Computed values

Calculations on the (010) surface of CoCuSi2 [Pmc21] (5.8 Å film) with LDA yield a WF of 4.1 eV.
With revPBE, we obtain for the (101̄0) intermetallic AlCu surface [R3̄m, No. 166] (slab thickness = 6.4 Å) a WF of 4.0 eV.
Calculations on a (100)-oriented film of intermetallic MgSn (slab thickness of about 11 Å, indexed in the ordered cell, Mg atoms nearest the surface replaced with Cd) with PBE+SOC yield a WF of 3.9 eV.
Calculations on the (110) Heusler MnRh₂Sn surface [Fm3̄m, No. 225] (slab thickness = 6.6 Å) with LDA yield a WF of 4.8 eV.
With PBE, we obtain for the (11-20) surface of NbMoN2 [P63/mmc] (7.2 Å film) a WF of 3.9 eV.
With r2SCAN, we obtain for the (112̄0) Pt1 Se1 Te1 surface [P3m1, No. 156] (slab thickness = 7.8 Å) a WF of 5.1 eV.
Calculations on a (100) slab of zirconium vanadium silicide ZrVSi [P4/nmm, No. 129] (slab thickness = 11.1 Å) with PBEsol yield a WF of 4.0 eV.
With PBEsol, we obtain for the (110) face-centered cubic Ti surface (slab thickness = 17.2 Å) a WF of 3.4 eV. In experiments on Ti (P63/mmc), the work function is 4.1 eV (photoelectric).
Calculations on an atomically thin sheet of C [R3̄m, No. 166] (3 ML) with HSEsol (remark: doubtful) yield a WF of 4.4 eV. In the lab, C (monolayer graphene, P63/mmc) shows a work function of 4.62 eV (monolayer, photoemission low kinetic energy cutoff).
With PBEsol, we obtain for the (112̄0) C1 Ge3 surface [P3m1, No. 156] (slab thickness = 3.6 Å) a WF of 4.6 eV.
Calculations on a neutral Sb-on-Te antisite (site 2 of 2) in a sheet of Sb3GaSe4Te2 (20-atom cell) with PBE+D3(BJ) (remark: doubtful) yield a WF of 4.8 eV.
Calculations on the (110) surface of Li3In [Fm-3m] (4.7 Å film) with r2SCAN yield a WF of 3.2 eV.
With LAK, we obtain for a (100) slab of iron boride FeB₂ [Pnma, No. 62] (slab thickness = 11.9 Å) a WF of 5.1 eV.
With PBEsol, we obtain for the (112̄0) anti-CdI2-type Ti₂O surface (slab thickness = 4.4 Å) a WF of 3.3 eV.
With PBE, we obtain for a (101̄0) slab of titanium rhenium silicide TiReSi [P6̄2m, No. 189] (slab thickness = 7.8 Å) a WF of 4.3 eV.
Calculations on the (101) surface of RbAu4In2 [I4/mcm] (6.0 Å film) with r2SCAN+SOC yield a WF of 3.4 eV.
With PBEsol, we obtain for the (110) intermetallic EuZn₃ surface [Fm3̄m, No. 225] (slab thickness = 4.7 Å) a WF of 2.8 eV.
Calculations on the (11-20) surface of Nb2CSb MAX phase [P63/mmc] (8.3 Å film) with PBEsol yield a WF of 4.1 eV.
Calculations on an atomically thin sheet of Bi4 Ge1 Se8 Sn1 [Cm, No. 8] (2 ML) with PBEsol+D3(BJ) (remark: doubtful) yield a WF of 5.4 eV.
Calculations on the (110) intermetallic RuNiAl₃ surface [I4mm, No. 107] (slab thickness = 6.5 Å) with r2SCAN yield a WF of 4.7 eV.
Calculations on I replacing Te (I_Te) in a sheet of Hf1 Se1 Te1 (14.3% I-doped) with SCAN (remark: doubtful) yield a WF of 4.6 eV.
Calculations on the (110) intermetallic VCo₂Sn surface [Fm3̄m, No. 225] (slab thickness = 8.4 Å) with PBEsol yield a WF of 4.6 eV.
Calculations on a (101̄0) slab of niccolite (NiAs) (slab thickness = 15.6 Å) with r2SCAN+rVV10 yield a WF of 5.1 eV.
Calculations on a (100)-oriented film of Ge1 Pt2 Si1 (~8 Å slab cut parallel to the {110} planes of the tetragonal parent structure) with PBE yield a WF of 4.9 eV.